DFT results

Crystal; Space group; Case; Theory; Remark; Result; lab value
InB4PSb3As; P1; -; DFT-r2SCAN; -; heat of formation 0.2 eV per atom; -
ordered SnSe0.5S1.5; No. 166; +1.2% (0001) biaxial strain; MACE-MPA-0 (machine-learned potential); -; "strain energy Es 1.840 meV/atom; average in-plane normal stress (+ tensile, − compressive) 0.967 GPa"; -
RhNiCuAl3; P4mm; -; optB88-vdW; -; volume 13 A^3/atom; -
ScInWO6; No. 163; -; MACE-MPA-0+D3(BJ) (machine-learned potential); -; volume 12 A^3/atom; -
ZrSnS3Te; No. 156; -; rVV10; -; minimum optical phonon frequency ω_min at the Γ point (imaginary modes negative) 17.84 cm⁻¹; -
Sc2HfN2; No. 166; -; DFT-PBEsol; -; "elastic modulus C33 268.7 GPa; elastic modulus C44 14.29 GPa; isotropically averaged Drude plasma energy 2.645 eV; ħω_p,c 1.911 eV; bulk resistivity × MFP, directional mean 24.32 10⁻¹⁶ Ω m²; basal-plane ρλ 19.81 10⁻¹⁶ Ω m²"; -
TiWMo2Si8; No. 123; -; HISS; without LO-TO splitting; highest phonon wavenumber at q = 0 (without LO–TO splitting) 454 cm⁻¹; -
Zn2Y6Ga3Si; No. 107; in the unit cell of Mg2Y6Ga3Si; HSE12+SOC; -; electronic density of states near the Fermi level (within about 0.4 eV) 0.391 states/eV per atom; -
Hg4SSeTe2; I-42m; -; DFT-r2SCAN; -; heat of formation -0.2 eV per atom; -
Ca3Zn2Ga; No. 123; -0.5% (100) biaxial strain; DFT-r2SCAN; -; "unit-cell edge length c 11.04 Å; crystal density 3.667 g cm⁻³; mean nearest-neighbor separation 3.149 Å; minimum first-shell distance around Ga 3.158 Å; largest Ga–ligand distance in the first coordination shell 3.158 Å; strain component in the direction normal to (100) 0.441 %"; -
NbPd2; No. 71; -; DFT-PBEsol; -; "electronic density of states near the Fermi level (within about 0.2 eV) 0.612 states/eV per atom; average Fermi velocity 5.560 10⁵ m/s; G_VRH 88.53 GPa; E_Hill 234.5 GPa; VRH Poisson's ratio 0.325; polycrystalline P-wave velocity 5.538 km/s"; -
pyrochlore Lu2Ti2O7; -; -; r2SCAN+D3(BJ)-ATM; -; static relative permittivity 220; -
Lu3MoO6; No. 148; -; PET-OMat-S (machine-learned potential); -; "G_VRH 66.87 GPa; E_Hill 175.8 GPa; elastic modulus C11 258.7 GPa; elastic modulus C12 101.3 GPa; elastic modulus C13 122.4 GPa; elastic modulus C33 213.3 GPa"; -
Ti2WAl5; No. 47; -; HSE12s; -; electronic density of states near the Fermi level (within about 0.2 eV) 0.369 states/eV per atom; -
TiPt2Ni; No. 123; in the unit cell of ZrPt2Ni; DFT-r2SCAN; -; net spin moment 0.0 μB per atom; -
ordered Ta0.75Nb0.25W; No. 25; -; HSEsol; -; computed E_gap 0.0 eV; -
CuAl2-type In2Cu; No. 140; -; DFT-HSE06; -; electronic density of states near the Fermi level (within about 0.2 eV) 0.318 states/eV per atom; -
FeNi4; No. 71; +3% biaxial (100) strain at constant perpendicular cell length; AM05; -; net spin moment 1.1 μB per atom; unstrained FeNi4 (fcc, Fm-3m): saturation moment per atom 1 μB (0 K)
Mg4RhNi; I422; -; PET-OMat-S (machine-learned potential); -; heat of formation -0.3 eV per atom; -
InGe2SbSe5; No. 156; -; r2SCAN+rVV10; -; "crystal density 5.713 g cm⁻³; mean nearest-neighbor separation 2.688 Å; lattice parameter along the a axis 3.929 Å; unit-cell edge length c 16.88 Å; average distance from the In site to its 6 nearest neighbors 2.776 Å"; -
PbO2; I4/m; -3% uniaxial strain along [110]; DFT-r2SCAN; without LO-TO splitting; highest phonon wavenumber at q = 0 (without LO–TO splitting) 629 cm⁻¹; unstrained PbO2 (P42/mnm): highest zone-centre phonon 653 cm⁻¹ (Raman)
MAX-phase Mo2GaC; -; under uniaxial strain of +2% in the [1-100] direction; DFT-HSE06; -; volume 13 A^3/atom; -
SrSc3Zn2; No. 123; -; revTPSS; doubtful: it includes the strain energy of another functional's geometry; heat of formation -0.1 eV per atom; -
YAg4Ga; No. 216; -; SCAN+rVV10; -; computed E_gap 0.0 eV; -
BaSrTa4O12; No. 10; -; DFT-PBEsol; doubtful; reciprocal of the direction-averaged inverse hole effective mass 1.718 m_0; -
Sn2PbSiO8; No. 65; -; DFT (LDA); -; computed smallest direct gap 0.302 eV; -
full-Heusler HfPd2Sn; -; -; r2SCAN+D3(BJ)+SOC; -; volume 17 A^3/atom; -
zinc-blende BeSe; No. 216; +0.5% (001) biaxial strain; DFT-PBEsol; -; static relative permittivity 8; -
Sn3SiGe4; Pmm2; at 3 GPa; DFT (LDA); -; electronic density of states near the Fermi level (within about 0.2 eV) 0.075 states/eV per atom; -
K2ScSbTe3S; No. 6; under uniaxial strain of +2.4% in the [001] direction; DFT-r2SCAN; -; "strain energy Es 2.299 meV/atom; σ_uniaxial (tensile > 0) 0.943 GPa"; -
Y6NiPdAg4; No. 12; -; TM; -; volume 22 A^3/atom; -
Hg7Se5Te2; No. 160; -; Stillinger-Weber (force field); -; "elastic modulus C44 15.51 GPa; VRH Poisson's ratio 0.344; polycrystalline P-wave velocity 2.919 km/s; polycrystalline transverse sound velocity 1.424 km/s; elastic-constant Debye temperature TD 153.9 K"; -